DFT results

formula, space group, case, method, remark, result, experiment
ordered Sn₀.₀₆₂₅Si₀.₉₃₇₅, "Cm, no. 8", "point defect Sn(Si)⁰ (site 4 of 15), Sn-rich limit, 48-atom supercell", HSE06, doubtful: it includes the strain energy of another functional's geometry, ΔEf 0.5 eV, -
CoGe₂IrV₂, "Pm, no. 6", "point defect Ru(Ir) (site 3 of 4), 1-in-8 replacement", PBEsol, -, energy of substitution 1.1 eV, -
AlCoIrPt (110), "P4mm, no. 99", t_film = 3.9 Å, HISS, -, density of states within about 0.2 eV of the Fermi energy 0.265 states/eV per atom; highest spin moment of any atom 2.135 μB, -
Au₂Ca₃Sr₄, "C2/m, no. 12", -, AM05, -, enthalpy of formation -0.3 eV atom⁻¹, -
Ga4Al3As7, C2, "neutral Ga vacancy (site 1 of 2), 28-atom cell, from the pure elements", MACE-MPA-0+D3(BJ) (machine-learned potential), -, ΔEf 2.9 eV, -
Zr8Au4ZnHg3, Immm, -, PET-OMAD-S (machine-learned potential), -, G_VRH 33.58 GPa; modulus of elasticity (Hill average) 92.05 GPa; highest zone-center phonon frequency of the computed cell 198.4 1/cm; alloy formation enthalpy from the I4/mmm parent compounds Zr₂AuZn and Zr₂AuHg 1.934 meV atom⁻¹; Poisson's ratio (Voigt–Reuss–Hill average) 0.370; longitudinal wave speed cL in a polycrystal 3.730 km/s, -
Ag₃AuHg₂O₈, "P1̄, no. 2", -, PBEsol, -, alloy formation enthalpy from the I41/a parent compounds Ag₂HgO₄ and Au₂HgO₄ -3.571 meV atom⁻¹, -
Cr₂MgTe₄, "I4₁/amd, no. 141", "point defect Zn(Cr), 1-in-8 replacement", PBEsol+DMFT, -, maximum PM-phase persistent d-shell moment 3.360 μB; largest unscreened (instantaneous) d-shell local moment 3.561 μB, -
Ni₂PdV₄, "Cmmm, no. 65", -, r²SCAN, -, average distance from Pd to its 12 nearest neighbors 2.579 angstrom, -
Mo₃Nb₂Ti (010), "Amm2, no. 38", t_film = 4.6 Å, HSE06, -, computed band gap Eg 0.0 eV, -
Fe₄Sn₆Y (001), "I4̄2m, no. 121", t_film = 14.1 Å, HSE06, -, total magnetic moment per atom 0.9 μB/atom, -
Ba₃Co₂CuLa₆, "P3̄1m, no. 162", -, PBEsol, -, transverse acoustic velocity vT in polycrystalline form 1.187 km/s; θD from elastic constants 120.8 K, -
strontium zinc oxide (010), "Pnma, no. 62", t_film = 8.3 Å, HLE16, -, electron affinity 2.4 eV, -
scandium niobate, "C2/m, no. 12", -, HSE06, -, computed band gap Eg 4.9 eV, "ScNbO4 (monoclinic wolframite-type, P2/c): band gap 4.8 eV (powder, UV-vis diffuse reflectance)"
Cu₄GaPt (101̄0), "P3̄m1, no. 164", t_film = 14.4 Å, r²SCAN, -, specific surface energy 1.0 J m⁻², -
CoPt₄V₅ (110), "P4/mmm, no. 123", t_film = 5.6 Å, SevenNet-0 (machine-learned potential), -, specific surface energy 2.1 J m⁻², -
CuHgIS, "Pna2₁, no. 33", "point defect Cu(S)⁰, 32-atom supercell", r²SCAN, -, average outward displacement of the defect's nearest neighbors -0.382 angstrom; largest displacement magnitude among host-lattice atoms 1.207 angstrom, -
Ba2BiNbO6, C2/m, "(010) surface, 9.0 Å film", HSE06, -, computed minimum direct band gap 1.635 eV, "Ba2BiNbO6 (double perovskite, R-3): smallest direct gap 3.24 eV (film, UV-vis transmission and reflection)"
Al₅Pt, "I4/mcm, no. 140", "point defect Au(Pt), 1-in-4 replacement", HSE06, doubtful, density of states within about 0.4 eV of the Fermi energy 0.196 states/eV per atom, -
spinel manganese dioxide, -, -, r²SCAN, not the ground state, computed band gap Eg 1.5 eV, MnO2 (P42/mnm): band gap 0.26 eV (powder)
Sr3Au9Ag2, C2/m, "neutral B interstitial, 28-atom cell", r²SCAN, doubtful, density of states within about 0.4 eV of the Fermi energy 0.308 states/eV per atom, -
W2MoCo3, Pmm2, "(110) surface, 6.4 Å film", SOGGA, -, work function 4.9 eV, -
Cu₂NiO₃ (100), "Pmmn, no. 59", t_film = 5.9 Å, PBEsol, not the ground state; doubtful, specific surface energy 0.8 J m⁻², -
CuSnZr, "P6̄m2, no. 187", -, SOGGA, -, density of states within about 0.4 eV of the Fermi energy 0.456 states/eV per atom, -